Calculations on intermetallic AgAl (No. 187) (+2% biaxial strain in the (0001) plane, other dimensions held) with DFT (PBEsol) yield an average nearest-neighbour interatomic distance of 2.787 Å, a minimum distance from Al to its nearest neighbors of 2.787 Å and a longest Al–neighbour distance in the first coordination sphere of 2.977 Å.

With HSE06@PBE, we obtain for YAlO3 (R32) (+2% biaxial strain in the (0001) plane, other dimensions held) a calculated electronic band gap of 5.63 eV.

Calculations on molybdenum arsenide (MoAs) (No. 109) (on the lattice of NbAs) with DFT (PBEsol) yield a DOS within ~0.2 eV of E<sub>F</sub> of 0.775 states/eV per atom, an average band velocity magnitude at E<sub>F</sub> of 3.245 10⁵ m/s, a modulus of rigidity (Hill average) of 75.36 GPa, a polycrystalline Young's modulus (Hill) of 191.9 GPa, a c<sub>11</sub> of 232.7 GPa and a c<sub>12</sub> of 111.4 GPa.

With revPBE+D3(BJ), we obtain for Mg4As2Se (P-6m2) an atomic volume of 26.9 A^3/atom.

Calculations on Al2S3 (R-3c) (+3% biaxial strain in the (0001) plane, other dimensions held) with DFT (PBE) yield an energy relative to the unstrained structure of 21.72 meV atom⁻¹ and a mean in-plane normal stress in the tension-positive convention of 6.264 GPa.

With DFT (PBEsol), we obtain for In4P2AsSb (P-4m2) (-1.5% biaxial strain in the (001) plane) a lowest optical phonon frequency at Γ (imaginary shown as negative) of 39.31 cm-1.

Calculations on cadmium tin oxide (CdSn<sub>5</sub>O<sub>6</sub>) (No. 99) with vdW-DF-C09 yield a formation energy of -1.40 eV per atom.

Calculations on ordered KTa<sub>0.5</sub>Nb<sub>0.5</sub>O<sub>3</sub> (No. 38) with DFT (PBEsol) yield a mass density of 3.789 g cm⁻³, an average nearest-neighbour interatomic distance of 2.011 Å, a lattice constant a of 5.742 Å, a b-axis lattice constant of 7.666 Å, a unit-cell parameter c of 8.921 Å and a ⟨d⟩ from the K site to its 4 NNs of 2.576 Å.

With DFT (PBE), we obtain for rock-salt TlBr (No. 225) an atomic volume of 38.6 A^3/atom. Experiment gives TlBr (Pm-3m) a volume of 31.52 Å³/atom (diffraction).

Calculations on iron cobalt nitride (Fe<sub>2</sub>Co<sub>2</sub>N) (No. 123) with MACE-MPA-0 (machine-learned potential) yield a lowest optical phonon frequency at Γ (imaginary shown as negative) of 94.14 cm-1.

With DFT (PBE), we obtain for perovskite CdSnO<sub>3</sub> (remark: doubtful: it includes the strain energy of another functional's geometry) a formation energy of -1.39 eV per atom.

With DFT (PBEsol), we obtain for Cd5SeTe4 (I-4) (+3% uniaxial strain along [110]) a unit-cell parameter c of 6.281 Å, a mass density of 5.824 g cm⁻³, an average nearest-neighbour interatomic distance of 2.726 Å, a minimum distance from Te to its nearest neighbors of 2.797 Å, a longest Te–neighbour distance in the first coordination sphere of 2.816 Å and an average strain perpendicular to the loading direction of -1.108 %.

With PET-OMat-S (machine-learned potential), we obtain for LaIr<sub>3</sub>GeSi (No. 194) a bulk modulus B of 184 GPa.

With SCAN, we obtain for hafnium niobium tantalum silicide (HfNb<sub>2</sub>TaSi<sub>4</sub>) (No. 25) (remark: doubtful: it includes the strain energy of another functional's geometry) a formation energy of -0.32 eV per atom.

With r2SCAN meta-GGA, we obtain for ordered Ba<sub>0.5</sub>Sr<sub>0.5</sub>Zr<sub>0.5</sub>Ti<sub>0.5</sub>O<sub>3</sub> (No. 131) a conduction-band effective mass of 0.65 m_0.

With HSE06 hybrid DFT, we obtain for an ultrathin sheet of ordered MoSe<sub>0.5</sub>Te<sub>1.5</sub> (remark: doubtful) an electron affinity χ of 3.40 eV.